First-principles data

We ran LDA on titanium disulphide (TiS$_2$) (space group P$\bar{3}$m1) (+2.4% uniaxial strain along [1-100]) (remark: without LO-TO splitting) and found that its top zone-centre optical mode is 386 cm-1. We ran PBEsol+D3 on anhydrous magnesium chloride (MgCl$_2$) (space group P4$_2$/mnm) (-1% biaxial strain in the (001) plane) and found that its reciprocal of the direction-averaged inverse hole effective mass is 1.356 m_0, its ΔE vs. the undeformed cell is 1.116 meV per atom and its mean in-plane stress σ$_∥$ (positive = tensile) is -0.776 GPa. When sodium bismuth disulfide (NaBiS$_2$) (space group R$\bar{3}$m) (+1.6% biaxial strain in the (0001) plane, other dimensions held) is calculated with PW91, the electron effective mass m* is 0.25 m_0. When cubic lead hafnium oxide (started as Pmmm) is calculated with PW91, the calculated E$_g$^dir is 2.439 eV. Measurements on PbHfO3 (perovskite, Pbam) find a band gap of 3.4 eV (optical measurement). We ran MACE-MPA-0 (machine-learned potential) on MgCuO2 (space group Amm2) (remark: without LO-TO splitting) and found that its top zone-centre optical mode is 450 cm-1. When FeSi-type ruthenium monosilicide is calculated with PBE, the VRH shear modulus G is 100.6 GPa, the Hill-averaged Young's modulus is 259.9 GPa, the elastic modulus C$_{44}$ is 135.4 GPa, the polycrystalline shear wave velocity is 3.528 km/s and the θ$_D$ from the mean sound velocity is 495.1 K. When a sheet of Mo2S3Se (-1% biaxial strain in its plane) is calculated with MS2 (remark: doubtful), the CBM depth below vacuum is 3.82 eV. We ran PBE on PbSiGe$_2$ (space group R3m) and found that its density of electronic states g(E) within roughly 0.2 eV on either side of the Fermi level is 0.160 states/eV per atom and its average v$_F$ is 6.048 10⁵ m/s.